First-principles data

CaCo2B2 (I4/mmm)
functional: r2SCAN
compression modulus: 112 GPa

C3N4 (P63/m)
functional: r2SCAN
compression modulus: 429 GPa
measured: bulk modulus = 417 GPa (single crystal, single-crystal XRD on decompression)

BaSm2NiO5 (Immm)
functional: r2SCAN+U
compression modulus: 138 GPa

CsPOS2 (Immm)
functional: r2SCAN+rVV10
compression modulus: 12 GPa

Fe4CoAl (P3m1)
functional: r2SCAN
compression modulus: 167 GPa

tetragonal potassium azide
functional: r2SCAN
compression modulus: 24 GPa
measured: bulk modulus = 18.6 GPa

bismuth antimonide (R3m)
functional: r2SCAN+rVV10
compression modulus: 38 GPa

SrAu2SnS4 (I222)
functional: r2SCAN+rVV10
compression modulus: 33 GPa

Zr3Cu4Ge4 (Immm)
functional: r2SCAN
compression modulus: 143 GPa

BaMnGeS4 (Fdd2)
functional: r2SCAN+rVV10
compression modulus: 39 GPa

MgZr2Ag (P4/mmm)
functional: r2SCAN
compression modulus: 81 GPa

Cu4ZnAl (C2/m)
functional: r2SCAN
compression modulus: 145 GPa

Sc2Cr2O7 (C2/m)
functional: r2SCAN+U
compression modulus: 157 GPa

CsNaSe (P4/nmm)
functional: r2SCAN+rVV10
compression modulus: 22 GPa

CaIr3Ga2 (P6/mmm)
functional: r2SCAN
compression modulus: 174 GPa

double perovskite NaBa2IO6
functional: r2SCAN
compression modulus: 88 GPa